- cubic Li2CdPb intermetallic (F-43m, #216), (110) surface: DFT (r2SCAN) work function 3.61 eV
- NaCl-type cesium bromide: r2SCAN+rVV10 formation energy -2.02 eV/atom; vs expt.: CsBr (Pm-3m): formation enthalpy -395 kJ/mol (298 K)
- orthorhombic CrOBr (chromium oxybromide) (Pmmn, #59), compare: mixture: DFT (PBE) volume in PBE 19.95 Å³ per atom, formation energy in PBE -1.398 eV per atom, largest moment on an atom in PBE 2.42 μB; vs expt.: volume 17.40 Å³/atom (diffraction)
- orthorhombic K2AgVSe4 (potassium silver vanadium selenide) (Fddd, #70), neutral v_Se defect, μ_Se at the Se-rich limit: r2SCAN+rVV10 formation energy 2.53 eV
- ZrHgCd2 (Cmcm): DFT (PBE) net magnetic moment 0.00 μB/atom
- monoclinic Rb2Zn3O4 (rubidium zinc oxide) (C2/c, #15): DFT (r2SCAN) volume 15.4 Å³/atom
- Sc2MgZrSb4 (I4/mmm), interstitial H: DFT (r2SCAN) binding energy of one added H atom -0.82 eV, volume that one added H atom takes up -1.3 Å³, change of the cell's net moment with one H atom added 0.00 μB
- monoclinic Nb3Ru2CuSn3 intermetallic (Cc, #9), (11-1) surface: DFT (r2SCAN) (remark: may be polar) surface energy 1.87 J/m2
- CrVO4-type indium phosphate: DFT (r2SCAN) density 4.78 g/cm³, cohesive energy 5.11 eV/atom; vs expt.: density 4.9 g/cm³
- tetragonal Pt5AlP (platinum aluminum phosphide) (P4/mmm, #123): DFT (r2SCAN) net magnetic moment 0.00 μB/atom
- rhombohedral GdScCBr (R3m, #160): DFT (r2SCAN) mean surface energy of the equilibrium shape 0.79 J/m², share of the equilibrium shape on its main form of face 32 %, flatness of the equilibrium shape 1.76, elongation of the equilibrium shape 1, sphericity of the equilibrium shape 0.89, formation energy of a 5 nm particle -0.992 eV per atom
- Er4Cu(C2O4)2(HPO3)4(OH)·7H2O (P1): r2SCANh (remark: 4f levels left out) theoretical band gap 3.19 eV
- monoclinic SI2O6 (iodosyl sulfate) (C2/c, #15): hybrid DFT (HSE06) theoretical least direct gap 3.23 eV
- tetragonal CsCuO (cesium copper oxide) (I4/mmm, #139): r2SCAN+rVV10 volume 23.7 Å³/atom; vs expt.: CsCuO (Ama2): volume 25.60 Å³/atom (diffraction)
- orthorhombic BaAl2Se4 (barium aluminum selenide) (Cccm, #66): DFT (r2SCAN) volume 29.3 Å³/atom
- AlSb grown at 700 °C (anion share 0.75) with Cd at a doping level of 10^20.45 cm⁻³: r2SCAN log10 of the holes per cm³ 20.43, log10 of the solubility per cm³ 19.92, supersaturation 0.256 eV